Calculated properties

Compound, Symmetry, Case, experimental value, Functional, Remark, Result
CdSiSe2, "P-6m2, #187", "ε = -3% along [0001], all other strain components zero", -, rev-vdW-DF2, doubtful, density of states within about 0.2 eV of the Fermi level 0.261 states/eV per atom; energy relative to the unstrained cell 6.845 meV/atom
WTe2, -, two-dimensional structure, -, SCAN, -, calculated smallest direct gap 1.196 eV
CuBiSeCl2, "Cmcm, #63", -, -, optB88-vdW, doubtful, hole mass (harmonic mean over directions) 1.218 m_e
La2LuAlO6, "Pm, #6", -, -, DFT (PBEsol), -, formation energy -3.32 eV/atom
Li2Be2AsSb, "P-6m2, #187", -, -, SCAN, -, formation energy -0.35 eV/atom
smithsonite (ZnCO3), "R-3c, #167", pressurized to 5 GPa, ZnCO3 (R-3c) at ambient pressure: volume = 9.39 Å³/atom (diffraction), DFT-LDA, -, volume 8.7 Å³/atom
hexagonal CdTe, "P63mc, #186", -, "CdTe (wurtzite, P63mc): band gap = 1.53 eV (nanostructure, micro-photoluminescence)", DFT (PBE), -, calculated band gap 0.63 eV
Ru5Pt3, P-6m2, +2.4% biaxial strain in the (0001) plane, -, optB88-vdW, -, density of states within about 0.2 eV of the Fermi level 1.185 states/eV per atom
TiMoS4, "P-6m2, #187", -, -, PBE+D3(BJ), -, elastic constant C44 11.80 GPa; Poisson's ratio (Hill average) 0.264
NbSSe, P-3m1, -, -, PBE+D3(BJ), -, volume 19.9 Å³/atom
Ca2LaMn4O8, "Amm2, #38", -, -, PBE+U, -, formation energy -2.46 eV/atom
InSb3Se3Te3, "R3m, #160", -, -, PBE0, -, calculated smallest direct gap 1.184 eV